{"compound": "Pt2Al", "space_group": "Pmma", "system": "+1.5% (001) biaxial strain", "method": "DFT-r2SCAN", "a-axis lattice constant [Å]": 16.62, "lattice constant b [Å]": 3.983, "cell parameter along the c axis [Å]": 5.399, "mass per unit volume [g/cc]": 15.51, "average nearest-neighbor distance [Å]": 2.609, "shortest Al–neighbor distance in the first coordination shell [Å]": 2.539, "experiment": "Pt2Al (Pmma): a = 16.297, b = 3.921, c = 5.439 Å (on the paper's own axes)"}
{"compound": "CdMnAu2", "space_group": "Fm-3m", "method": "DFT-r2SCAN", "remark": "without LO-TO splitting", "highest Γ-point phonon frequency [cm^-1]": 151}
{"compound": "HfIn2F8", "space_group": "C2/m", "method": "MGGAC", "direction-averaged hole mass mh (harmonic mean) [m_e]": 1.671}
{"compound": "SnS", "space_group": "P2_1/m", "system": "+2% (001) biaxial strain", "method": "rSCAN", "remark": "doubtful", "electron effective mass [m_e]": 0.20, "experiment": "unstrained SnS (Pnma): electron mass 0.45 m_e (density-of-states, approximate)"}
{"compound": "Cu2ZnSnS2Se2", "space_group": "Fmm2", "method": "PET-MAD-S 1.6 (machine-learned potential)", "atomic volume [Å3/atom]": 21}
{"compound": "Y2Ir6B", "space_group": "Fm-3m", "system": "-2% (001) biaxial strain", "method": "DFT-HSE06", "electronic density of states near the Fermi level (within about 0.2 eV) [states/eV per atom]": 0.330, "ΔE vs. the undeformed cell [meV per atom]": 17.65, "average of the two in-plane principal stresses (tension taken as positive) [GPa]": -9.749}
{"compound": "Mn4PdPtNi4", "space_group": "P4/m", "method": "DFT-PBEsol", "atomic volume [Å3/atom]": 12}
{"compound": "Fe3Al", "space_group": "Fm-3m", "system": "-3.6% [111] uniaxial strain, lateral dimensions fixed", "method": "PBEsol+DMFT", "largest lasting magnetic moment of any d shell in the paramagnetic regime [Bohr magnetons]": 2.145, "largest instantaneous d-shell magnetic moment [Bohr magnetons]": 2.494}
{"compound": "LaNa3S3", "space_group": "R-3", "method": "PET-OMAD-S (machine-learned potential)", "formation enthalpy [eV/atom]": -1.4}
{"compound": "MgCd4S2Se3", "space_group": "R3m", "method": "TPSS", "calculated direct band gap [eV]": 1.058}
{"compound": "C2H3N", "space_group": "P2_1/c", "system": "under an applied pressure of 6 GPa", "method": "vdW-DF2", "electron effective mass [m_e]": 1.54}
{"compound": "Y2LuHf3Ir6", "space_group": "Immm", "method": "MACE-MPA-0 (machine-learned potential)", "atomic volume [Å3/atom]": 19}
{"compound": "La6C2BiSb", "space_group": "Fm-3m", "method": "HSE03", "K0 [GPa]": 66}
{"compound": "LaAlP2O6", "space_group": "R-3m", "method": "HSE06+BSE", "remark": "doubtful", "lowest direct exciton binding energy [eV]": 1.223, "energy of the first bright exciton [eV]": 3.752, "refractive index n at 589 nm with electron-hole interaction": 2.185}
{"compound": "CO2", "space_group": "Pbcn", "system": "under an applied pressure of 6 GPa", "method": "rVV10", "atomic volume [Å3/atom]": 11, "experiment": "CO2 (Pa-3) at ambient pressure: volume 14.82 Å³/atom (150 K, diffraction)"}
{"compound": "RuFe3Zn4", "space_group": "P4/mmm", "method": "DFT-HSE06", "remark": "doubtful: the cell isn't fully relaxed", "net magnetic moment μ [μ_B/atom]": 1.2}
{"compound": "TiMoPt4Ag2", "space_group": "P-4m2", "method": "SevenNet-0 (machine-learned potential)", "remark": "without LO-TO splitting", "highest Γ-point phonon frequency [cm^-1]": 178}
{"compound": "Mn2CuSnS4", "space_group": "I-42m", "method": "DFT-PBEsol", "formation enthalpy [eV/atom]": -0.4}
{"compound": "C6H4N2Se", "space_group": "P2_1/c", "system": "under an applied pressure of 1.5 GPa", "method": "rVV10", "calculated energy band gap [eV]": 3.0}
{"compound": "AgYIn2I6", "space_group": "R3", "method": "r2SCAN-L", "remark": "doubtful", "direction-averaged hole mass mh (harmonic mean) [m_e]": 1.582}
{"compound": "AcAgTeO6", "space_group": "P312", "method": "SevenNet-l3i5 (machine-learned potential)", "atomic volume [Å3/atom]": 15}
{"compound": "wurtzite GaAs", "space_group": "P6_3mc", "system": "-1.5% (11-20) biaxial strain", "method": "DFT-r2SCAN", "direction-averaged hole mass mh (harmonic mean) [m_e]": 0.158, "ΔE vs. the undeformed cell [meV per atom]": 5.464, "average of the two in-plane principal stresses (tension taken as positive) [GPa]": -2.499, "experiment": "unstrained GaAs (phase not stated): hole mass 0.082 m_e (smallest effective mass)"}
{"compound": "CdHgSSe", "space_group": "P3m1", "method": "Stillinger-Weber (force field)", "lowest zone-centre optic mode frequency (negative when imaginary) [cm^-1]": 67.85}
{"compound": "TiWPt2Al4", "space_group": "Pmm2", "method": "DFT (LDA)", "remark": "doubtful: it includes the strain energy of another functional's geometry", "formation enthalpy [eV/atom]": -0.5}